Compound	Space group	Case	expt.	Method	Remark	Calculated bandgap energy [eV]
TaPt3S3Se5	P3m1	-	-	HSE06+D3(BJ)	-	0.00
C22H12N2O2S	P-1	at 0.5 GPa	-	PBEsol+D3(BJ)	-	0.88
BP	P63/mmc	-	BP (F-43m): band gap 2.0 eV (300 K)	HSE	-	1.20
Fe14AlGe	Cmmm	-	-	HSE12	-	0.00
C16H12N8Te2	P-1	-	-	HSE06+D3(BJ)	-	2.74
C25H23NS	C2, No. 5	-	-	PBEsol+D3(BJ)	-	1.90
CoCl3	R-3	-	-	GW (G0W0@HSE06)	-	4.58
Zn5Pd4Pt	P4/mmm, No. 123	-	-	DFT-LDA	-	0.00
C30H10F6N2O4S2	P2_1/c, No. 14	-	-	HSE06+D3(BJ)	-	1.56
Zr2PtS2Se4	P3m1	-	-	HSE03	-	0.50
PbCd2Se2Te	P3m1	-	-	rSCAN	doubtful: the gap is so narrow that the bands may be crossed or inverted	0.06
YZnPTe	R-3m	-	-	HSEsol	-	0.52
Cu7CdO8	P3m1, No. 156	(0001)-plane biaxial strain: -1.5%, cell clamped out of plane	-	GGA-PBEsol	-	0.00
Cu5Co4	I4/mmm, No. 139	-	-	r²SCAN	-	0.00
C4H15B11Br6Sn	P-1, No. 2	-	-	HSE06+D3	-	4.90
InMg2N	R-3m, No. 166	-	-	HSE	-	0.00
Al2In2STe3	P3m1, No. 156	fixed In2Ga2STe3 cell	-	HSE06+D3(BJ)	-	1.14
HfZrPtS6	Cm	on the lattice of HfZrPtSe6	-	r2SCAN+rVV10	-	1.43
Rb5CuO2Te	P4/mmm	-	-	r2SCAN+rVV10	-	0.99
URbO3Cl	P2_1/m, No. 11	+3% strain along the [100] axis, no transverse cell relaxation	-	PBEsol+SOC	-	1.36
Al10GaInN10As2	P1, No. 1	+3% strain along the [100] axis, no transverse cell relaxation	-	r²SCAN	-	0.00
C10H8BCl2N2	P-1, No. 2	2 GPa	-	HSE06+D3	-	0.37
SnTlSbBr6	P312, No. 149	-	-	r2SCAN+rVV10	-	2.38
Ir2B3	P63/mmc	on the lattice of Co2B3	-	HSE	-	0.00